{"compound": "Y2Zr2Rh3", "space_group": "R-3m", "system": "+0.5% biaxial strain in the (0001) plane", "method": "PET-OMat-S (machine-learned potential)", "atomic volume [Å^3/atom]": 21.5}
{"compound": "rhombohedral Nb2CSe2", "space_group": "R-3m", "system": "initial structure: C2/m", "method": "HSE06+D3(BJ)", "calculated band gap [eV]": 0.00}
{"compound": "ZrNb2Mn", "space_group": "P4/mmm", "system": "+4.5% uniaxial strain along [110], other dimensions held", "method": "SevenNet-l3i5 (machine-learned potential)", "total energy per atom referenced to zero strain [meV per atom]": 18.68, "σ (uniaxial, tension positive) [GPa]": 7.252}
{"compound": "trigonal MnCo", "space_group": "P3m1", "system": "under biaxial strain of +2.4% in the (10-10) plane, other dimensions fixed", "method": "LDA", "net magnetic moment μ [Bohr magnetons per atom]": 0.58}
{"compound": "rhombohedral La4Ba3O9", "space_group": "R3", "method": "PBEsol", "atomic volume [Å^3/atom]": 19.2}
{"compound": "rhombohedral silver bismuth ditelluride", "space_group": "R3m", "experiment": "AgBiTe2 (P-3m1): volume 29.89 Å³/atom (diffraction)", "method": "PET-MAD-S 1.6 (machine-learned potential)", "atomic volume [Å^3/atom]": 37.5}
{"compound": "Zr3RuZn2", "space_group": "P4/mmm", "method": "HSE06", "calculated band gap [eV]": 0.00}
{"compound": "rhombohedral Ge3H12AlN", "space_group": "R3m", "method": "rVV10", "harmonic average of the effective mass of holes over crystal directions [m_e]": 1.587, "C11 [GPa]": 16.62, "C12 [GPa]": 9.39, "C13 [GPa]": 7.75, "C33 [GPa]": 24.58}
{"compound": "orthorhombic SnRh6Ti3Ge2", "space_group": "Immm", "method": "r²SCAN+SOC", "remark": "doubtful: it includes the strain energy of another functional's geometry", "ΔHf [eV/atom]": -0.81}
{"compound": "tetragonal Na2H4InO4Br", "space_group": "P4/nmm", "method": "SevenNet-l3i5+D3(BJ) (machine-learned potential)", "C44 [GPa]": 21.02, "Voigt-Reuss-Hill Poisson ratio ν_VRH": 0.333, "polycrystalline longitudinal elastic wave velocity vl [km/s]": 3.999, "isotropic aggregate VS [km/s]": 2.003, "Debye temperature ΘD from the average sound velocity [K]": 280.8}
{"compound": "triclinic C2Cl16Si6", "space_group": "P-1", "method": "HSE06+D3(BJ)", "calculated band gap [eV]": 5.85}
{"compound": "rhombohedral Sn2Fe3", "space_group": "R-3m", "method": "SevenNet-l3i5 (machine-learned potential)", "atomic volume [Å^3/atom]": 16.3}
{"compound": "orthorhombic AuPd3", "space_group": "Cmmm", "method": "LDA", "atomic volume [Å^3/atom]": 14.8}
{"compound": "rhombohedral Zn3MnTe4", "space_group": "R3m", "system": "120° spin-spiral state", "method": "PBEsol", "average distance from each atom to its closest neighbor [Å]": 2.639}
{"compound": "cubic elemental silicon", "space_group": "Ia-3", "system": "+1.2% [001] uniaxial strain", "method": "PET-MAD-S 1.6 (machine-learned potential)", "total energy per atom referenced to zero strain [meV per atom]": 1.245, "σ (uniaxial, tension positive) [GPa]": 1.832}
{"compound": "triclinic In3Lu3Se2S4", "space_group": "P1", "method": "PBEsol", "atomic volume [Å^3/atom]": 24.6}
{"compound": "tetragonal Rh2MnSb", "space_group": "I4/mmm", "method": "r2SCAN", "net magnetic moment μ [Bohr magnetons per atom]": 1.12}
{"compound": "orthorhombic hafnium(IV) silicate", "space_group": "Cmmm", "method": "GW (G₀W₀@PBE)", "calculated Eg (direct) [eV]": 3.763}
{"compound": "triclinic Pd3P2O8", "space_group": "P-1", "method": "HSE06", "calculated band gap [eV]": 2.73}
{"compound": "cubic Fe4MnV", "space_group": "F-43m", "system": "using the VMoFe4 cell parameters", "method": "r2SCAN", "remark": "doubtful", "density of states within about 0.2 eV of the Fermi energy [states/eV per atom]": 0.482, "spin polarization around the Fermi energy [%]": -46.57, "Hill-averaged shear modulus GH [GPa]": 98.19, "VRH-averaged elastic modulus E [GPa]": 242.2, "C11 [GPa]": 267.8, "C12 [GPa]": 93.15}
{"compound": "triclinic Ag2BaSiS3Se", "space_group": "P1", "method": "HSE06", "calculated Eg (direct) [eV]": 2.088, "median optical transition energy [eV]": 6.688}
{"compound": "monoclinic Sn2ZrS4Se2", "space_group": "C2/m", "system": "under biaxial strain of +3% in the (001) plane, other dimensions fixed", "method": "HSE06+D3", "calculated Eg (direct) [eV]": 1.174, "total energy per atom referenced to zero strain [meV per atom]": 18.74, "mean in-plane stress (negative in compression) [GPa]": 3.862}
{"compound": "β-plumbous oxide", "method": "rev-vdW-DF2", "remark": "doubtful", "harmonic average of the effective mass of holes over crystal directions [m_e]": 2.200}
{"compound": "monoclinic Al5Pt2Ti", "space_group": "P2/m", "method": "HSE12s", "atomic volume [Å^3/atom]": 15.0}
{"compound": "tetragonal Ru2LaLiO6", "space_group": "P4/mmm", "method": "r2SCAN", "atomic volume [Å^3/atom]": 11.9}
{"compound": "Au4CuIn5", "space_group": "P3m1", "method": "PBEsol", "density of states within about 0.2 eV of the Fermi energy [states/eV per atom]": 0.333}
{"compound": "Xe", "space_group": "Im-3m", "system": "at 1.5 GPa", "method": "G0W0+BSE", "extinction coefficient at 193 nm": 0.000}
{"compound": "monoclinic Bi2Si2O7", "space_group": "C2/m", "method": "MACE-MPA-0 (machine-learned potential)", "ΔHf [eV/atom]": -2.28}
{"compound": "rhombohedral Cu2Ir3", "space_group": "R-3m", "method": "PET-OMat-S (machine-learned potential)", "remark": "without LO-TO splitting", "maximum zone-center phonon frequency (no LO-TO splitting) [cm⁻¹]": 238}
{"compound": "monoclinic SbGaCl6", "space_group": "C2", "method": "TM", "energy at which optical absorption first reaches 10 per micrometre [eV]": 3.341, "R at 589 nm [%]": 14.75, "real part of the complex refractive index at 589 nm": 2.247, "extinction coefficient at 589 nm": 0.000, "real part of the complex refractive index at 193 nm": 1.371, "extinction coefficient at 193 nm": 1.091}
{"compound": "Lu4SiSe3", "space_group": "I4/mmm", "method": "PBEsol", "density of states within about 0.2 eV of the Fermi energy [states/eV per atom]": 0.308}
{"compound": "tetragonal Y2AsBi", "space_group": "P4/mmm", "method": "r2SCAN", "unit-cell parameter a [Å]": 4.304, "lattice constant c [Å]": 6.091, "mass density [g/cc]": 6.794, "average distance from each atom to its closest neighbor [Å]": 3.043}